Simulation summary

Formula & Space group & Case & Functional & Theoretical Eg (direct) [eV] & experiment \\
\hline
monoclinic Sn2Ge2SSe3 & No. 6 & shear strain of +3.6% between the [010] and [001] directions & HSE06@PBE & 1.382 & - \\
rhombohedral AlB5N6 & No. 146 & pressure: 4 GPa & HSE06@PBE & 7.038 & - \\
MoS2 (molybdenum disulphide) & - & atomically thin sheet, in the MoSe2 lattice & HSE06@PBE & 1.821 & - \\
Mo2Se3Te & Imm2 & +3% biaxial strain in the (010) plane, other dimensions held & rev-vdW-DF2 & 0.690 & Mo2Se3Te (alloy, P63/mmc): optical gap 1.42 eV (1 layer, photoluminescence peak) \\
monoclinic BaMgF2I2 & No. 8 & - & PBE0@PBE & 4.389 & - \\
trigonal ZrSi3O8 & No. 143 & +1.6% axial strain along [0001] at fixed cross-section & HSE06@PBE & 6.711 & - \\
tetragonal BTO & No. 99 & (100) biaxial strain, ε∥ = +1.5%, ε⊥ = 0 & HSEsol & 3.641 & unstrained BaTiO3 (tetragonal, P4mm): smallest direct gap 3.13 eV (single crystal, 298 K, from k^2 extrapolation, optical absorption edge) \\
scheelite-type calcium molybdate & - & -1% (001) biaxial strain & HSE06@PBE & 5.266 & unstrained CaMoO4 (tetragonal scheelite, I41/a): band gap 3.79 eV (powder, UV-vis diffuse reflectance) \\
cubic STO & - & (001) biaxial strain, ε∥ = +1.6%, ε⊥ = 0 & GW (G0W0@PBE) & 3.631 & unstrained SrTiO3 (cubic perovskite, Pm-3m): smallest direct gap 3.77 eV (single crystal, 300 K, spectroscopic ellipsometry) \\
tetragonal Ba2SnTiO6 & No. 99 & shear strain of +3% between the [001] and [100] directions & PBEsol & 3.073 & - \\
SnBrI & - & sheet & PW91 & 2.694 & - \\
rhombohedral ScInAl2O6 & No. 146 & - & HSEsol & 5.161 & - \\
rhombohedral YInO3 (yttrium indium oxide) & No. 155 & - & r2SCAN+D3(BJ) & 3.460 & - \\
hexagonal Y2InGaO6 & No. 187 & - & PBE0@PBE & 4.953 & - \\
tetragonal Ba3HfSn2O9 & No. 123 & - & HSE06@PBE & 3.534 & - \\
GeSi3O8 & P3 & - & PBEsol & 4.746 & - \\
wurtzite zinc oxide & No. 186 & - & HSE06@PBE & 2.564 & band gap 3.2 eV (bulk) \\
CsKSnCl6 & F-43m & -1.6% uniaxial strain along [001] & HSE06@PBE & 3.821 & - \\
monoclinic InScO3 & No. 8 & - & GW (G0W0@PBE) & 4.252 & - \\
orthorhombic MgZnO2 & No. 31 & (001) biaxial strain, ε∥ = +1%, ε⊥ = 0 & PBE & 1.779 & MgZnO2 (alloy, P63mc): band gap 4.5 eV (film) \\
trigonal Mg3Zn5O8 & No. 156 & ordered P3m1 structure with 25% unlike-atom pairs & r²SCAN & 1.794 & - \\
trigonal CdZnS2 & No. 156 & -3% (11-20) biaxial strain & r²SCAN & 1.984 & - \\
monoclinic LuNbO4 (lutetium niobate) & No. 4 & - & SCAN & 3.297 & - \\
SnGeO2 & P4/nmm & +1.5% biaxial strain in the (001) plane & LDA & 1.837 & - \\